First-principles data

Calculations on KAgReBr₅Cl (P1) with PBEsol yield a ΔEf of -0.8 eV atom⁻¹.
With r²SCAN, we obtain for CuAlSeTe (Cc) a ΔEf of -0.6 eV atom⁻¹.
Calculations on LaScTiIr₂ (I4̄m2) with OFR2 (remark: doubtful: it includes the strain energy of another functional's geometry) yield a ΔEf of -0.8 eV atom⁻¹.
Calculations on SrCaIrPtSn₄ (Amm2) with WC (remark: doubtful: it includes the strain energy of another functional's geometry) yield a ΔEf of -0.7 eV atom⁻¹.
With SevenNet-0 (machine-learned potential), we obtain for BaSF (C2/m) a ΔEf of -2.6 eV atom⁻¹.
Calculations on Ta₂NbSiC₄ (P3m1) with r²SCAN yield a ΔEf of -0.1 eV atom⁻¹.
With PET-MAD-S 1.6+D3(BJ) (machine-learned potential), we obtain for SnPb₂Cd₂S₅ (Cm) a ΔEf of -0.7 eV atom⁻¹.
Calculations on TaNi4Ga (C2/m) with HSE06 (remark: doubtful: it includes the strain energy of another functional's geometry) yield a ΔEf of -0.3 eV atom⁻¹.
Calculations on TiAu₉ (C2/m) with MACE-MPA-0 (machine-learned potential) yield a ΔEf of -0.1 eV atom⁻¹.
Calculations on Ti₈Ta (I4/mmm) with MS-PBEl (remark: doubtful: it includes the strain energy of another functional's geometry) yield a ΔEf of 0.1 eV atom⁻¹.
With PBEsol, we obtain for Mg₃Y₃IrZn₂ (P6̄2m) a ΔEf of -0.4 eV atom⁻¹.
With PBEsol, we obtain for Co₄P₄TeSe₃ (Pc) a ΔEf of -0.5 eV atom⁻¹.
With PBEsol, we obtain for Ca2Pd3Pt3Al4 (Cmmm) a ΔEf of -1.0 eV atom⁻¹.
Calculations on IrRh₅Pt₂Al₈ (Fmmm) with MS-PBEl (remark: doubtful: it includes the strain energy of another functional's geometry) yield a ΔEf of -1.1 eV atom⁻¹.
Calculations on Ir₃CuAl₄ (P4/mmm) with r²SCAN yield a ΔEf of -0.8 eV atom⁻¹.
Calculations on U₃PdPt₂In₃ (P6̄) with PBEsol yield a ΔEf of -0.3 eV atom⁻¹.
Calculations on indium monotelluride (Pnnm) with rMS-RPBEl yield a ΔEf of -0.3 eV atom⁻¹. Experimentally, InTe (I4/mcm) has a formation enthalpy of -0.369 eV/atom (298.15 K, direct synthesis in a calorimetric bomb).
Calculations on Zr₂NbTe₆ (C2/m) with vdW-DF2 yield a ΔEf of -0.7 eV atom⁻¹.
With HSE06, we obtain for KPdH (Cmcm) a ΔEf of -0.4 eV atom⁻¹.
With PET-OMat-S (machine-learned potential), we obtain for Nb₂CSe₂ (P3̄m1) (remark: doubtful: it includes the strain energy of another functional's geometry) a ΔEf of -0.8 eV atom⁻¹.
With MACE-MPA-0 (machine-learned potential), we obtain for Cu₅Al₂Si (I4/mmm) a ΔEf of -0.1 eV atom⁻¹.
With RPA@r²SCAN, we obtain for V₃MoN₄ (P6̄m2) a ΔEf of -1.0 eV atom⁻¹.
With r²SCAN, we obtain for Ru₃Pd₄ (C2/m) a ΔEf of 0.2 eV atom⁻¹.
With r²SCAN, we obtain for Y₄SeS₂ (R3̄m) a ΔEf of -1.9 eV atom⁻¹.